Computed values

Na2LiScCl6 (space group No. 146), neutral Na vacancy (site 2 of 2), 40-site supercell
functional: DD-RSH-CAM
remark: doubtful: the k-mesh, or the interpolation on it, may be too coarse
theoretical widest gap near the Fermi level: 6.444 eV

calcium metavanadate (CaV2O6) (space group No. 12)
functional: r2SCANh
theoretical widest gap near the Fermi level: 4.119 eV
theoretical gap between filled and empty levels: 4.119 eV

ZnGaAlS4 (space group No. 82)
functional: PBEsol
theoretical widest gap near the Fermi level: 2.845 eV
theoretical gap between filled and empty levels: 2.845 eV

SnSb2Te4 (space group No. 166)
functional: GW (G0W0 from r2SCAN)
theoretical widest gap near the Fermi level: 0.435 eV
theoretical gap between filled and empty levels: 0.435 eV

ordered AlP0.2Sb0.4As0.4 (space group No. 1), Te substituting for Sb (site 1 of 2), on 1 of 6 sublattice sites
functional: r²SCAN
theoretical widest gap near the Fermi level: 1.185 eV
theoretical gap between filled and empty levels: 0.000 eV

CaIrO3-type magnesium metagermanate, Co substituting for Mg, on 1 of 6 sublattice sites
functional: HSE06
theoretical widest gap near the Fermi level: 4.024 eV
theoretical gap between filled and empty levels: 4.024 eV
net spin moment of the cell: 3 μB
largest spin moment on one atom: 2.659 μB
experiment: undoped MgGeO3 (Pbca): optical gap 5.68 eV (polycrystal, 295 K, diffuse reflectance)

sodium trithiophosphate (Na3POS3) (space group No. 36), Se substituting for O, on 1 of 4 sublattice sites
functional: HSE06
theoretical widest gap near the Fermi level: 3.301 eV
theoretical gap between filled and empty levels: 3.301 eV

ZrSn3S8 (space group No. 156), Pb substituting for Sn (site 3 of 3), x_Pb = 11.1%
functional: HSE12s
theoretical widest gap near the Fermi level: 1.694 eV
theoretical gap between filled and empty levels: 1.694 eV